First-principles data

At the r2SCAN meta-GGA level, orthorhombic Ru$_5$Ce$_2$B$_4$ [No. 69] (no spin) shows an atomic volume of 13.8 A^3/atom.
At the r2SCAN meta-GGA level, Cs2PbCu4S4 [C2/m] shows an atomic volume of 23.0 A^3/atom.
According to r2SCAN meta-GGA, rhombohedral TaScN$_2$ [No. 166] (no spin) has an atomic volume of 10.8 A^3/atom.
According to DFT (PBE), Cr5S7Cl [R3m] has an atomic volume of 17.8 A^3/atom.
According to DFT (PBE), rhombohedral Cd$_{14}$Au$_3$Na$_2$ [No. 166] has an atomic volume of 22.9 A^3/atom.
At the r²SCAN+rVV10 level, rhombohedral SnPtS [No. 146] shows an atomic volume of 19.3 A^3/atom.
According to DFT (PBE), orthorhombic Fe$_2$V$_5$B$_{12}$ [No. 71] has an atomic volume of 7.9 A^3/atom.
According to DFT (PBE), PrTaO4 [C2/c] has an atomic volume of 13.9 A^3/atom.
According to r2SCAN meta-GGA, tetragonal InPt$_4$OsSi [No. 123] has an atomic volume of 15.7 A^3/atom.
At the r2SCAN meta-GGA level, tetragonal CoCuYBaO$_5$ [No. 99] shows an atomic volume of 12.6 A^3/atom.
According to r2SCAN meta-GGA, orthorhombic CsBF$_4$ [No. 62] has an atomic volume of 17.7 A^3/atom. Measurements on it find a volume of 18.12 Å³/atom (diffraction).
At the r2SCAN meta-GGA level, rhombohedral Na$_2$AcCmPo$_4$ [No. 166] shows an atomic volume of 37.4 A^3/atom.
According to r2SCAN meta-GGA, KNbF6 [Fm-3m] has an atomic volume of 23.5 A^3/atom. When KNbF6 (P-4c2) is measured, the volume is 16.85 Å³/atom (diffraction).
At the r2SCAN meta-GGA level, rhombohedral SnGaNi$_4$Mn$_2$ [No. 166] shows an atomic volume of 12.8 A^3/atom.
According to HSE06 hybrid DFT, trigonal Th$_2$N$_2$Se [No. 164] has an atomic volume of 20.1 A^3/atom.
According to r²SCAN+rVV10, cubic BeNa$_3$Cl$_5$ [No. 225] has an atomic volume of 25.4 A^3/atom.
At the HSE06 hybrid DFT level, trigonal Na$_5$KO$_3$ [No. 156] shows an atomic volume of 15.7 A^3/atom.
At the r2SCAN meta-GGA level, rhombohedral RhSrF$_6$ [No. 148] shows an atomic volume of 15.5 A^3/atom.
According to DFT (PBEsol), monoclinic SnTlF$_3$ [No. 8] has an atomic volume of 19.5 A^3/atom.
At the r2SCAN meta-GGA level, rhombohedral Co$_{12}$BaB$_6$ [No. 166] shows an atomic volume of 10.2 A^3/atom.
According to r²SCAN+U, Ni3(AsO4)2 [Cmce] has an atomic volume of 10.5 A^3/atom. When Ni3(AsO4)2 (Cmce) is measured, the volume is 10.51 Å³/atom (diffraction).
At the r2SCAN meta-GGA level, hexagonal Cu$_4$RhEu [No. 187] shows an atomic volume of 15.4 A^3/atom.
At the r2SCAN meta-GGA level, hexagonal PdZrGe [No. 189] shows an atomic volume of 17.2 A^3/atom.
According to r²SCAN+rVV10, La2GeI2 [R-3m] has an atomic volume of 37.6 A^3/atom. As measured, it has a volume of 37.51 Å³/atom (diffraction).
According to DFT (PBE), BaZn(SeO3)2 [P21/m] has an atomic volume of 18.8 A^3/atom.
According to r2SCAN meta-GGA, MoNiAs [P-62m] has an atomic volume of 13.4 A^3/atom.
At the DFT (PBE) level, TaNi2 [I4/mmm] shows an atomic volume of 13.3 A^3/atom. In the lab, TaNi2 (I4/mmm) shows a volume of 13.23 Å³/atom (diffraction).
According to r2SCAN meta-GGA, hexagonal InMgLa [No. 189] has an atomic volume of 28.7 A^3/atom.
According to r²SCAN+U, MgMnF4 [P21/c] has an atomic volume of 12.0 A^3/atom.
According to DFT (PBE), Gd4Cu2S7 [C2/m] has an atomic volume of 21.8 A^3/atom.
At the r²SCAN+rVV10 level, RbAu3S2 [Cmcm] shows an atomic volume of 28.9 A^3/atom.
At the HSEsol level, Cs2AgInBr6 [I-42m] shows an atomic volume of 42.7 A^3/atom.